Computed values

GGA-PBEsol gives Sb2GaP3 (space group Imm2) (remark: doubtful) a lattice parameter c of 4.144 Å.
PBE+D3(BJ) gives VWS4 (space group P-6m2) (+1.5% isotropic strain within the (10-10) plane) a lattice parameter c of 12.03 Å, a mass density of 5.779 g/cm3, a mean NN distance of 2.372 Å, a shortest V nearest-neighbour distance of 2.342 Å, a distance from V to its farthest first-shell neighbor of 2.354 Å and a strain along the (10-10) plane normal of -0.409 %.
r2SCAN+rVV10 gives MgGe2SnO5 (space group P3m1) (remark: doubtful) a lattice parameter c of 15.29 Å.
GGA-PBE predicts that IrNa4O4 (space group I4/m) (uniaxial strain ε = -3.6% along [110]) has a lattice parameter c of 4.823 Å, a mass density of 4.712 g/cm3, a mean NN distance of 2.094 Å, a shortest Ir nearest-neighbour distance of 1.932 Å, a distance from Ir to its farthest first-shell neighbor of 1.937 Å and a mean lateral strain ε_lat of 0.690 %. In the lab, unstrained IrNa4O4 (tetragonal, I4/m) shows a = 7.184, c = 4.725 Å (300 K, powder XRD).
r²SCAN gives GeSi5N8 (space group I-4) (+2% isotropic strain within the (110) plane) a lattice parameter c of 6.664 Å, a mass density of 3.814 g/cm3, a mean NN distance of 1.757 Å, a shortest Si nearest-neighbour distance of 1.731 Å, a distance from Si to its farthest first-shell neighbor of 1.786 Å and a strain along the (110) plane normal of -1.086 %.
rev-vdW-DF2 gives SiGeC2 (space group P-6m2) (-0.75% isotropic strain within the (10-10) plane) a lattice parameter c of 6.881 Å, a mass density of 3.481 g/cm3, a mean NN distance of 1.823 Å, a shortest C nearest-neighbour distance of 1.823 Å, a distance from C to its farthest first-shell neighbor of 1.828 Å and a strain along the (10-10) plane normal of 0.255 %.
GGA-PBE gives Y2AgGe2 (space group P4/mbm) (-1% isotropic strain within the (100) plane) a lattice parameter c of 4.232 Å, a mass density of 6.619 g/cm3, a mean NN distance of 2.747 Å, a shortest Ag nearest-neighbour distance of 2.790 Å, a distance from Ag to its farthest first-shell neighbor of 2.847 Å and a strain along the (100) plane normal of 0.938 %.
GGA-PBEsol gives Mg2SiO4 (space group P-3m1) (-1.5% isotropic strain within the (10-10) plane) a lattice parameter c of 4.719 Å, a mass density of 3.238 g/cm3, a mean NN distance of 1.763 Å, a shortest Mg nearest-neighbour distance of 2.029 Å, a distance from Mg to its farthest first-shell neighbor of 2.256 Å and a strain along the (10-10) plane normal of 1.361 %. In experiments on unstrained Mg2SiO4 (forsterite, Pnma), the density is 3.2 g/cm³.
DFT-LDA predicts that AgHf2 (space group I4/mmm) (remark: doubtful) has a lattice parameter c of 11.69 Å.
r²SCAN predicts that stannite-type ZnCu2GeTe4 (+1% isotropic strain within the (100) plane) has a lattice parameter c of 12.11 Å, a mass density of 5.867 g/cm3, a mean NN distance of 2.587 Å, a shortest Te nearest-neighbour distance of 2.562 Å, a distance from Te to its farthest first-shell neighbor of 2.674 Å and a strain along the (100) plane normal of -1.099 %. Measurements on unstrained ZnCu2GeTe4 (I-42m) find c = 11.848 Å (reported as stannite, Cu/Zn disorder likely, X-ray diffraction). Measurements on unstrained ZnCu2GeTe4 (stannite, I-42m) find a density of 6.067 g/cm³ (300 K, X-ray).
GGA-PBEsol predicts that CoNiSr2O6 (space group P4/mmm) (-2.4% isotropic strain within the (100) plane) has a lattice parameter c of 3.732 Å, a mass density of 6.145 g/cm3, a mean NN distance of 2.011 Å, a shortest Ni nearest-neighbour distance of 1.866 Å, a distance from Ni to its farthest first-shell neighbor of 1.890 Å and a strain along the (100) plane normal of 2.063 %.
GGA-PBEsol gives VAg4O4 (space group I-4) (-0.5% isotropic strain within the (100) plane) a lattice parameter c of 4.221 Å, a mass density of 7.059 g/cm3, a mean NN distance of 1.953 Å, a shortest Ag nearest-neighbour distance of 2.227 Å, a distance from Ag to its farthest first-shell neighbor of 2.391 Å and a strain along the (100) plane normal of 0.633 %.
r²SCAN gives Ga3Te2S (space group I4/mmm) (at 3 GPa) (remark: doubtful) a lattice parameter c of 17.32 Å.
r²SCAN predicts that HfZr5N6 (space group P-6m2) (+2% biaxial strain in the (10-10) plane) has a lattice parameter c of 16.77 Å, a mass density of 8.063 g/cm3, a mean NN distance of 2.280 Å, a shortest Zr nearest-neighbour distance of 2.286 Å, a distance from Zr to its farthest first-shell neighbor of 2.343 Å and a strain along the (10-10) plane normal of -1.029 %.
GGA-PBEsol gives Lu2AsPO8 (space group I-4m2) (+1.6% isotropic strain within the (100) plane) a lattice parameter c of 6.151 Å, a mass density of 6.681 g/cm3, a mean NN distance of 1.730 Å, a shortest Lu nearest-neighbour distance of 2.172 Å, a distance from Lu to its farthest first-shell neighbor of 2.421 Å and a strain along the (100) plane normal of -0.819 %.
GGA-PBE predicts that Ge5C3 (space group P3m1) (remark: doubtful) has a lattice parameter c of 12.12 Å.
rev-vdW-DF2 predicts that InAuSi (space group I4mm) (remark: doubtful) has a lattice parameter c of 11.79 Å.
GGA-PBEsol gives FeSc2O3S (space group P-6m2) (remark: doubtful) a lattice parameter c of 10.48 Å.
GGA-PBE predicts that AlInTi4O2 (space group P-6m2) (+0.8% isotropic strain within the (10-10) plane) has a lattice parameter c of 14.32 Å, a mass density of 5.452 g/cm3, a mean NN distance of 2.329 Å, a shortest In nearest-neighbour distance of 2.973 Å, a distance from In to its farthest first-shell neighbor of 3.016 Å and a strain along the (10-10) plane normal of -0.591 %.
GGA-PBE predicts that Ba2CsAsCl2 (space group P-6m2) (uniaxial strain ε = +2.25% along [11-20]) has a lattice parameter c of 12.60 Å, a mass density of 3.825 g/cm3, a mean NN distance of 3.376 Å, a shortest Cs nearest-neighbour distance of 3.511 Å, a distance from Cs to its farthest first-shell neighbor of 3.514 Å and a mean lateral strain ε_lat of -0.636 %.
GGA-PBEsol predicts that HgCdS2 (space group P3m1) (+0.8% isotropic strain within the (10-10) plane) has a lattice parameter c of 6.805 Å, a mass density of 6.178 g/cm3, a mean NN distance of 2.539 Å, a shortest Hg nearest-neighbour distance of 2.550 Å, a distance from Hg to its farthest first-shell neighbor of 2.558 Å and a strain along the (10-10) plane normal of -0.914 %.
r²SCAN gives PbFCl-type BaFCl (remark: doubtful) a lattice parameter c of 7.229 Å. As measured, BaFCl (P4/nmm) has c = 7.226 Å (PbFCl type).
r²SCAN gives PbSb2O6 (space group P-31m) (+1.6% isotropic strain within the (10-10) plane) a lattice parameter c of 5.495 Å, a mass density of 6.716 g/cm3, a mean NN distance of 2.064 Å, a shortest Pb nearest-neighbour distance of 2.591 Å, a distance from Pb to its farthest first-shell neighbor of 2.626 Å and a strain along the (10-10) plane normal of -1.151 %. Experiment gives unstrained PbSb2O6 (PbSb2O6 type, P-31m) a = 5.3, c = 5.37 Å.
PBE+D3(BJ) gives NiCdO4 (space group Amm2) (at 15 GPa) (remark: doubtful) a lattice parameter c of 11.02 Å.
GGA-PBE predicts that MgB2TiO6 (space group R-3) (+1.6% biaxial strain in the (11-20) plane) has a lattice parameter c of 15.01 Å, a mass density of 3.279 g/cm3, a mean NN distance of 1.525 Å, a shortest O nearest-neighbour distance of 1.387 Å, a distance from O to its farthest first-shell neighbor of 1.391 Å and a strain along the (11-20) plane normal of -0.776 %.
GGA-PBEsol predicts that Pt2CoSi6 (space group P-3m1) (remark: doubtful) has a lattice parameter c of 9.859 Å.
GGA-PBEsol gives Sn3Ge3N8 (space group P-6) (uniaxial strain ε = -1% along [1-100]) a lattice parameter c of 3.245 Å, a mass density of 5.760 g/cm3, a mean NN distance of 1.896 Å, a shortest Ge nearest-neighbour distance of 1.831 Å, a distance from Ge to its farthest first-shell neighbor of 1.896 Å and a mean lateral strain ε_lat of 0.268 %.
r²SCAN gives NbCu3Se3S (space group R3m) (-1% isotropic strain within the (11-20) plane) a lattice parameter c of 9.782 Å, a mass density of 5.247 g/cm3, a mean NN distance of 2.364 Å, a shortest Cu nearest-neighbour distance of 2.311 Å, a distance from Cu to its farthest first-shell neighbor of 2.463 Å and a strain along the (11-20) plane normal of 0.643 %.
GGA-PBEsol predicts that SiC (space group P3m1) (+2.4% isotropic strain within the (10-10) plane) has a lattice parameter c of 12.89 Å, a mass density of 3.097 g/cm3, a mean NN distance of 1.893 Å, a shortest C nearest-neighbour distance of 1.892 Å, a distance from C to its farthest first-shell neighbor of 1.932 Å and a strain along the (10-10) plane normal of -0.779 %. In experiments on unstrained SiC (α (6H), P63mc), the density is 3.2 g/cm³.
GGA-PBE gives Nb4Zr2C3N3 (space group P3m1) (-2.4% isotropic strain within the (10-10) plane) a lattice parameter c of 15.98 Å, a mass density of 7.941 g/cm3, a mean NN distance of 2.191 Å, a shortest Zr nearest-neighbour distance of 2.208 Å, a distance from Zr to its farthest first-shell neighbor of 2.340 Å and a strain along the (10-10) plane normal of 1.467 %.
GGA-PBE gives Pd8PI (space group P-4) (uniaxial strain ε = +1% along [110]) a lattice parameter c of 5.851 Å, a mass density of 10.09 g/cm3, a mean NN distance of 2.409 Å, a shortest Pd nearest-neighbour distance of 2.354 Å, a distance from Pd to its farthest first-shell neighbor of 2.415 Å and a mean lateral strain ε_lat of -0.377 %.
GGA-PBE predicts that Al2LuYO6 (space group P-3m1) (+0.8% isotropic strain within the (10-10) plane) has a lattice parameter c of 11.61 Å, a mass density of 5.774 g/cm3, a mean NN distance of 1.948 Å, a shortest Y nearest-neighbour distance of 2.255 Å, a distance from Y to its farthest first-shell neighbor of 2.264 Å and a strain along the (10-10) plane normal of -0.793 %.